1. NbWSi4 (Cmmm, No. 65): SevenNet-0 (machine-learned potential) volume 14.4 Å³ per atom
2. corundum-type In2O3 (R-3c): SevenNet-l3i5 (machine-learned potential) volume 13.3 Å³ per atom [lab value: volume 12.61 Å³/atom (diffraction)]
3. AlGa5NP2As3 (Cm): GFN1-xTB (tight binding) volume 21.0 Å³ per atom
4. Cu (Fm-3m): DFT (r2SCAN) volume 11.5 Å³ per atom [lab value: volume 11.79 Å³/atom (293 K, diffraction)]
5. GeSb (Fm-3m, No. 225): DFT-PBEsol volume 23.4 Å³ per atom
6. LiAgCo2O4 (C2/m, No. 12): DFT-PBEsol volume 9.3 Å³ per atom
7. Hf3SnO8 (C2/m): DFT-PBE volume 12.7 Å³ per atom
8. L10 AgAu (P4/mmm, No. 123): r2SCAN+rVV10 volume 17.1 Å³ per atom
9. GdY5 (Amm2): DFT-PBEsol volume 31.2 Å³ per atom
10. LiVO2 (R-3m, No. 166): AM05 volume 8.3 Å³ per atom
11. Mn2Fe3Pt3Ni4 (Pm): DFT-PBEsol volume 12.2 Å³ per atom
12. Hf2MoWO10 (Cm, No. 8): r2SCAN+rVV10 volume 13.3 Å³ per atom
13. MgAl2O4 spinel (Fd-3m, No. 227): MACE-MPA-0 (machine-learned potential) volume 9.7 Å³ per atom [lab value: volume 9.87 Å³/atom (diffraction)]
14. γ-InSe: PET-MAD-S 1.6+D3(BJ) (machine-learned potential) volume 29.2 Å³ per atom
15. Ag4Li3Zn (Im-3m, No. 229): DFT (r2SCAN) volume 15.2 Å³ per atom
16. In4AlGaAs2Sb4 (Cm): PET-OMat-S (machine-learned potential) volume 31.8 Å³ per atom
17. WVO4 (Cmmm, No. 65): DFT-PBE volume 10.8 Å³ per atom
18. PtAg3Cu4 (Cm): DFT-PBEsol volume 13.9 Å³ per atom
19. Hf6FeSb2 (P-62m, No. 189): SCAN volume 19.9 Å³ per atom
20. In2AlGaO6 (Cm, No. 8): DFT-PBEsol volume 12.3 Å³ per atom
21. NbV4Si3 (I4/mcm, No. 140): DFT-PBEsol volume 13.4 Å³ per atom
22. SnSiO4 (P21/c): DFT-PBEsol volume 9.8 Å³ per atom
23. ZrTaWMoAl12 (Pmm2): DFT-PBEsol volume 15.6 Å³ per atom
24. TiO2 (I-42d, No. 122): rigid-ion Morse (force field) volume 23.3 Å³ per atom [lab value: TiO2 (P42/mnm): volume 10.38 Å³/atom (diffraction)]
25. HfMoN2 (P-6m2, No. 187): DFT (r2SCAN) volume 10.9 Å³ per atom
26. Sr2MgWO6 (I4/m, No. 87): MACE-MPA-0 (machine-learned potential) volume 12.9 Å³ per atom
27. Zn4TeS2Se (Pm, No. 6): PET-OMAD-S (machine-learned potential) volume 22.1 Å³ per atom
28. wurtzite InAs: PET-OMAD-S+D3(BJ) (machine-learned potential) volume 27.4 Å³ per atom [lab value: InAs (F-43m): volume 27.79 Å³/atom (diffraction)]
29. Cd4Zn2Te3S3 (C2, No. 5): PET-MAD-S 1.6+D3(BJ) (machine-learned potential) volume 27.3 Å³ per atom
30. chalcopyrite-type ZnSnSb2: PET-OMat-S+D3(BJ) (machine-learned potential) volume 31.4 Å³ per atom
31. TiVSi4 (Amm2, No. 38): DFT-PBEsol volume 13.4 Å³ per atom
32. BN (P-6m2, No. 187): DFT (LDA) volume 8.7 Å³ per atom [lab value: BN (F-43m): volume 5.91 Å³/atom (diffraction)]